First-principles data

We ran r2SCAN on B2 Co1 Ti3 [Pmm2] and found that its mass density is 5.37 g/cc, its formation energy ΔE_cp relative to the most competing phases is 44 meV atom⁻¹, its atomization energy per atom is 5.88 eV per atom and its density of states at the Fermi energy is 0.49 per eV per atom.
We ran PBE on F6 Pd1 Zr1 [R-3] (compare: mixture) and found that its DFT-PBE atomic volume is 18.20 Å³ per atom, its GGA-PBE formation energy E_form is -2.730 eV per atom and its largest atom-resolved magnetic moment from GGA-PBE is 1.40 μB.
We ran PBE on Ni3 S4 Tl2 [Fddd] and found that its net magnetic moment μ is 0.0 μ_B/atom.
We ran r2SCAN on B2 Ni3 [C2/c] and found that its net magnetic moment μ is 0.0 μ_B/atom.
Experiment gives PtAl2 (Fm-3m) a volume of 17.20 Å³/atom (diffraction). When PtAl2 [Pnma] is calculated with r2SCAN, the average volume per atom is 15 Å³ per atom.
We ran r2SCANh on Cs1 Cu6 Na1 S4 [P1] and found that its theoretical smallest direct band-gap energy E_g,dir is 1.47 eV and its mass density is 5.08 g/cc.
We ran r2SCAN+rVV10 on Ba2P2TeS5 [P-1] and found that its net magnetic moment μ is 0.0 μ_B/atom.
Experiment gives FeF3 (R-3c) a saturation magnetisation of 0.00402 T (300 K, weak ferromagnetic moment). Experiment gives FeF3 (pyrochlore, Fd-3m) an ordered moment of 3.32 μB (for Fe, neutron diffraction). We ran HSE06 on FeF3 [P6322] and found that its max. atomic moment is 4.12 μB, its μ_0M is 0.00 T and its energy change from FM to the most stable non-FM ordering is -110 meV per magnetic atom.
We ran r2SCAN+U on F7 Mn2 O1 Tl1 [Imm2] (remark: the magnetic order is undecided) and found that its net magnetic moment μ is 0.7 μ_B/atom.
When Fe1 Li1 Ni3 O5 [Cm] is calculated with r2SCAN+U, the formation energy ΔE_cp relative to the most competing phases is 10 meV atom⁻¹.
We ran r2SCAN+U on Mn2 O12 S3 [C2] (remark: the magnetic order is undecided) and found that its max. atomic moment is 3.34 μB, its μ_0M is 0.45 T and its energy change from FM to the most stable non-FM ordering is 0.0 meV per magnetic atom.
We ran PBE on FeCoGa [P63/mmc] and found that its formation energy is -0.1 eV per atom.